According to LDA, WC (R3m) has a computed band-gap energy of 0.00 eV. Measurements on WC (P-6m2) find a band gap of 0 eV (a metal, no gap).
According to PBEsol, Cr3MnSe4 (P2/m) (uniaxial strain ∥ [100]: +3.6%) has a computed band-gap energy of 0.00 eV.
According to PBE, V2SiGe3 (Amm2) has a computed band-gap energy of 0.00 eV.
At the r2SCAN level, Ca2ZnAs2 (I4/mmm) shows a computed band-gap energy of 0.42 eV.
At the PBEsol level, Mg5Cd3S8 (P-4) (uniaxial strain ∥ [100]: +1%) shows a computed band-gap energy of 2.34 eV.
At the LDA level, Ti8CN3 (C222) (under 8 GPa pressure) shows a computed band-gap energy of 0.00 eV.
According to HSE06+D3(BJ), 1T-SnSSe has a computed band-gap energy of 1.48 eV. When SnSSe (alloy, P-3m1) is measured, the band gap is 1.59 eV (nanostructure, diffuse reflectance).
According to GFN1-xTB (tight binding), Ge9Si (R3m) (under biaxial strain of -1.2% in the (0001) plane) (remark: doubtful: the gap is so narrow that the bands may be crossed or inverted) has a computed band-gap energy of 0.06 eV.
According to PBEsol, KLaTi2O6 (P4/mmm) (Amm2 starting geometry) has a computed band-gap energy of 1.82 eV.
At the PW91 level, a 2D slab of BiSbSeTe2 (εyy = +4.5%, other strain components zero, y in-plane and ⊥ shortest lattice vector) shows a computed band-gap energy of 0.41 eV.
According to HSE06, 2H beta-GaSe ((0001) biaxial strain, ε∥ = +2.4%, ε⊥ = 0) has a computed band-gap energy of 1.21 eV. Experiment gives unstrained GaSe (P63/mmc) a band gap of 2.0 eV.
At the HSE06 level, KRbCd2F6 (Fm-3m) shows a computed band-gap energy of 5.10 eV.
According to PBE, a 2D slab of AlVTe4 (remark: not the ground state) has a computed band-gap energy of 0.00 eV.
According to r2SCAN, 1T-SnS2 has a computed band-gap energy of 1.54 eV. Experiment gives it a band gap of 2.34 eV (indirect absorption edge at 5-300 K).
According to PBE, In4NAs3 (R3m) (+1.2% biaxial strain in the (10-10) plane) has a computed band-gap energy of 0.00 eV.
At the rSCAN level, Zr4WC5 (R-3m) (uniaxial strain ∥ [0001]: +2.4%) shows a computed band-gap energy of 0.00 eV.